DFT results

Compound, Symmetry, Case, Method, Remark, Result, experiment
MoNi, Pmma, +4.5% shear strain between [001] and [100], PET-MAD-S 1.6 (machine-learned potential), without LO-TO splitting, top zone-centre optical mode 270 cm⁻¹, -
lanthanum orthoniobate, Cmc2_1, -, r2SCAN, -, cell volume per atom 13.7 Å³ per atom, LaNbO4 (C2/c): volume = 13.95 Å³/atom (diffraction)